LDA predicts that Cs2LiSbI6 [Fm-3m] has a volume of 39 Å³/atom.
PET-OMat-S (machine-learned potential) gives monoclinic ordered Cd$_{0.5}$Zn$_{0.5}$Se [Cm, no. 8] (-2.4% isotropic strain within the (001) plane) a volume of 26 Å³/atom.
PBE predicts that monoclinic TiSi$_{2}$O$_{6}$ [C2, no. 5] (-0.5% isotropic strain within the (100) plane) has a volume of 14 Å³/atom.
PBE gives tetragonal ordered Zr$_{0.5}$Hf$_{0.5}$N [P4/mmm, no. 123] a volume of 12 Å³/atom.
MACE-MPA-0 (machine-learned potential) predicts that TlGaP2 [R3m] has a volume of 24 Å³/atom.
MACE-MPA-0 (machine-learned potential) gives tetragonal ordered YAl$_{2.5}$In$_{0.5}$ [I4/mmm, no. 139] a volume of 20 Å³/atom.
r²SCAN predicts that InGaN2 [P3m1] (+1.5% biaxial strain in the (11-20) plane) has a volume of 14 Å³/atom.
optB88-vdW gives fcc Ag a volume of 18 Å³/atom. Experimentally, it has a volume of 17.06 Å³/atom (diffraction).
PBEsol gives tetragonal Bi$_{2}$S$_{2}$Te [I4/mmm, no. 139] (P = 2 GPa) a volume of 26 Å³/atom.
LDA predicts that triclinic ZnHg$_{3}$CdMgTe$_{6}$ [P1, no. 1] (+2.4% uniaxial deformation along [010]) has a volume of 32 Å³/atom.
r²SCAN gives wurtzite ZnTe [P6$_{3}$mc, no. 186] a volume of 29 Å³/atom. Experimentally, ZnTe (P63mc) has a volume of 27.59 Å³/atom (diffraction).
GFN1-xTB (tight binding) predicts that monoclinic Al$_{2}$Ga$_{6}$NP$_{7}$ [Pm, no. 6] has a volume of 21 Å³/atom.